DFT results

## rhombohedral Sr3V2O8 (strontium vanadium oxide) (#166), point defect S_{O} (5-fold site), 1 in 32
HISS results
calculated largest Eg near the Fermi energy: 5.114 eV
calculated energy separation between the highest filled and lowest empty states: 5.114 eV
measured: undoped Sr3V2O8 (R-3m): optical gap 3.75 eV (powder, diffuse reflectance edge)

## (311) fcc Pd surface, 8.2 Å film
vdW-DF-C09 results
remark: doubtful: it includes the strain energy of another functional's geometry
surface formation energy: 2.27 J/m^2
measured: Pd (fcc, Fm-3m): mean surface energy 2.1 J/m²

## (10-10) hexagonal Pt-Ag compound PtAg5 surface (#189), 12.8 Å film
BEEF-vdW results
remark: doubtful: it includes the strain energy of another functional's geometry
surface formation energy: 0.85 J/m^2

## orthorhombic Ga5Al3Sb8 (gallium aluminum antimonide) (#38), point defect Ga_{Sb} (q = 0) (site 3 of 5), 32-atom cell, from the pure elements
DFT (LDA) results
energy of formation: 1.63 eV

## trigonal Au-In compound AuIn2 (#157), point defect Pd_{Au} (site 1 of 2), 1 in 9
optB88-vdW results
average DOS within approximately ±0.4 eV of the Fermi level: 0.408 states/eV per atom

## hexagonal Zr-Au-Zn compound ZrAuZn4 (#191)
vdW-DF2 results
average DOS within approximately ±0.4 eV of the Fermi level: 0.403 states/eV per atom

## rhombohedral Bi2Te3 (#166), ultrathin sheet, 3 layers
rev-vdW-DF2 results
me*: 0.08 m₀

## Cs3KSc2In2O8 (C2/m)
DFT-r2SCAN results
enthalpy of formation: -2.26 eV/atom

## tetragonal Sc2Ag2CrW3O16 (#115)
DFT-HSE06 results
enthalpy of formation: -2.03 eV/atom

## InAl2NP2 (I-4m2), (100) surface, 9.4 Å film
DFT-PBEsol results
surface formation energy: 0.76 J/m^2

## Co-Ni compound Co2Ni, (001)-cut slab, about 10 Å thick ({100} on the underlying cubic axes), with Fe for the outermost Co
HSEsol results
remark: doubtful
spin polarisation near the Fermi level: -19.14 %

## orthorhombic CuSiO3 (#51), point defect Mo_{Si}, 1 in 8
SCAN+rVV10 results
remark: not the ground state; doubtful: it includes the strain energy of another functional's geometry
ΔE_sub: 4.66 eV

## (001) tetragonal Nb-Ru compound Nb2Ru surface (#139), 19.1 Å film
DFT-r2SCAN results
work function φ: 4.09 eV

## tetragonal Mg-Pt-Ga compound Mg2Pt9Ga (#123), point defect V_{Pt} (q = 0) (site 2 of 4), 24-atom cell
DFT-PBEsol results
average DOS within approximately ±0.4 eV of the Fermi level: 0.687 states/eV per atom

## rhombohedral Cd4SnS3Te2 (#160)
DFT-PBEsol results
bulk modulus B0: 67 GPa

## (11-20) trigonal BeZn2SeTe2 surface (#156), 10.2 Å film
DFT-r2SCAN results
ionization potential (IP): 5.63 eV